Crystal & Space group & Case & Functional & Remark & Result & experiment \\
\hline
Ag$_{2}$ZnSiO$_{4}$ & I$\bar{4}$ & - & HSE06 & - & calculated VBM–CBM gap 2.1 eV & - \\
Lu3InC & Pm-3m & - & PBEsol & - & lowest q = 0 optical phonon frequency ν$_{opt}$ (minus sign if imaginary) 83.03 cm^-1 & - \\
nickel aluminum germanide Ni$_{7}$AlGe$_{2}$ & I4/mmm & (001) in-plane biaxial strain of +0.75% & PBEsol & - & cell volume per atom 12 Å3/atom & - \\
ordered Sc$_{0.75}$Al$_{0.25}$N & P2/m & (100) in-plane biaxial strain of +1.5%, no out-of-plane cell relaxation & r2SCAN & - & mean nearest-neighbor separation 2.177 Å; minimum first-shell distance around N 2.116 Å; first-shell N bond distance (max.) 2.292 Å & - \\
IFCl$_{2}$ & P$\bar{1}$ & - & HSE06+D3(BJ) & - & calculated lowest direct band-gap energy E$_{dir}$ 3.050 eV; m$_{h}$* (harmonic average over directions) 2.743 m₀; polycrystalline shear modulus in the Voigt-Reuss-Hill approximation 4.60 GPa; polycrystalline Young's modulus (Hill) 11.93 GPa; VRH Poisson's ratio 0.297 & - \\
rubidium gallium telluride RbGaTe$_{2}$ & Ama2 & - & PET-MAD-S 1.6 (machine-learned potential) & - & formation energy from the elements -0.8 eV per atom & - \\
Au$_{3}$Ag$_{4}$Cu$_{2}$Bi$_{3}$ intermetallic & P3m1 & - & HSE06 & doubtful & N(E) within ~0.4 eV of E$_{F}$ 0.228 states/eV per atom & - \\
calcium chromium oxide CaCr$_{2}$O$_{5}$ & P2$_{1}$/m & at the lattice parameters of SrCr$_{2}$O$_{5}$ & r2SCAN & - & net magnetic moment μ 0.0 Bohr magnetons per atom & - \\
magnesium tin cadmium selenide Mg$_{2}$SnCdSe$_{4}$ & C2/m & - & MS1 & - & average electron effective mass 0.27 m₀ & - \\
Au & Fm-3m & +2.4% uniaxial strain along [110] & LDA & - & cell volume per atom 17 Å3/atom & unstrained Au (Fm-3m): volume = 16.96 Å³/atom (diffraction) \\
cobalt tin silicide CoSn$_{2}$Si$_{2}$ & C2/m & - & LDA & - & N(E) within ~0.2 eV of E$_{F}$ 0.485 states/eV per atom & - \\
InSeCl$_{7}$ & P1 & at a pressure of 4 GPa & r2SCAN0 & - & calculated VBM–CBM gap 5.0 eV & - \\